{"compound": "Mn₃Ge", "space_group": "I4/mmm", "system": "+1% (100) biaxial strain", "method": "GGA-PBEsol", "remark": "not the ground state", "mean atomic volume [Å³/atom]": 11.6}
{"compound": "iridium", "system": "-0.8% [110] uniaxial strain", "measured": "unstrained Ir (Fm-3m): volume = 14.15 Å³/atom (diffraction)", "method": "PET-MAD-S 1.6 (machine-learned potential)", "mean atomic volume [Å³/atom]": 14.2}
{"compound": "Ca₂Rh₂Hg", "space_group": "Immm", "method": "HISS", "mean atomic volume [Å³/atom]": 21.6}
{"compound": "ScPtGa", "space_group": "P6₃/mmc", "method": "MACE-MPA-0 (machine-learned potential)", "mean atomic volume [Å³/atom]": 17.3}
{"compound": "NbWB₂", "space_group": "Amm2", "method": "MACE-MPA-0 (machine-learned potential)", "mean atomic volume [Å³/atom]": 11.0}
{"compound": "Ru2CuAl3", "space_group": "P4/mmm", "method": "SevenNet-l3i5 (machine-learned potential)", "mean atomic volume [Å³/atom]": 13.5}
{"compound": "Cd2AsBr", "space_group": "I-42d", "method": "r2SCAN meta-GGA", "mean atomic volume [Å³/atom]": 31.3}
{"compound": "HfZr₃Pt₂", "space_group": "P4mm", "method": "HSE06 hybrid DFT", "mean atomic volume [Å³/atom]": 19.7}
{"compound": "CuZn₃Te₄", "space_group": "P-43m", "system": "-1% (110) biaxial strain", "method": "HSE06 hybrid DFT", "mean atomic volume [Å³/atom]": 27.7}
{"compound": "epsilon-diindium trisulfide", "system": "+0.5% (10-10) biaxial strain", "measured": "unstrained In2S3 (R-3c): volume = 21.83 Å³/atom (diffraction)", "method": "r2SCAN+D4", "mean atomic volume [Å³/atom]": 22.2}
{"compound": "Ca₂PF", "space_group": "Pmmn", "system": "+2% (001) biaxial strain", "method": "r2SCAN meta-GGA", "mean atomic volume [Å³/atom]": 21.7}
{"compound": "MgGa₂GeN₄", "space_group": "I-42m", "system": "-1% [001] uniaxial strain", "method": "BEEF-vdW", "mean atomic volume [Å³/atom]": 11.9}
{"compound": "CoPd₂Al₃", "space_group": "P-3m1", "method": "GGA-PBEsol", "mean atomic volume [Å³/atom]": 13.2}
{"compound": "PdAuIn₂", "space_group": "P4/mmm", "system": "at p = 10 GPa", "method": "r2SCAN meta-GGA", "mean atomic volume [Å³/atom]": 17.3}
{"compound": "ZrTa₂MoB₄", "space_group": "Pmm2", "method": "GGA-PBEsol", "mean atomic volume [Å³/atom]": 11.3}
{"compound": "Ni₂InSn", "space_group": "P4/mmm", "method": "DFT-LDA", "mean atomic volume [Å³/atom]": 14.7}
{"compound": "barium monosulfide", "space_group": "P6₃/mmc", "measured": "BaS (Fm-3m): volume = 32.58 Å³/atom (diffraction)", "method": "GGA-PBEsol", "mean atomic volume [Å³/atom]": 31.1}
{"compound": "Ni2Si3", "space_group": "P63/mmc", "method": "r2SCAN meta-GGA", "mean atomic volume [Å³/atom]": 12.8}
{"compound": "Ag₃Al", "space_group": "P-6m2", "method": "r2SCAN meta-GGA", "mean atomic volume [Å³/atom]": 16.8}
{"compound": "BaTeSe2", "space_group": "P4mm", "system": "-1% biaxial strain in the (001) plane", "method": "LAK", "mean atomic volume [Å³/atom]": 32.7}
{"compound": "SrCaAu₂P₂", "space_group": "Imm2", "method": "r2SCAN meta-GGA", "mean atomic volume [Å³/atom]": 22.0}
{"compound": "Ba₂Lu₂O₅", "space_group": "Ima2", "method": "MACE-MPA-0 (machine-learned potential)", "mean atomic volume [Å³/atom]": 18.1}
{"compound": "In2Bi2Se5", "space_group": "P-3m1", "system": "-1.5% biaxial strain in the (0001) plane", "method": "DFT-LDA", "mean atomic volume [Å³/atom]": 25.4}
{"compound": "K₂NaI₂Br", "space_group": "Immm", "method": "PET-OMat-S (machine-learned potential)", "mean atomic volume [Å³/atom]": 40.2}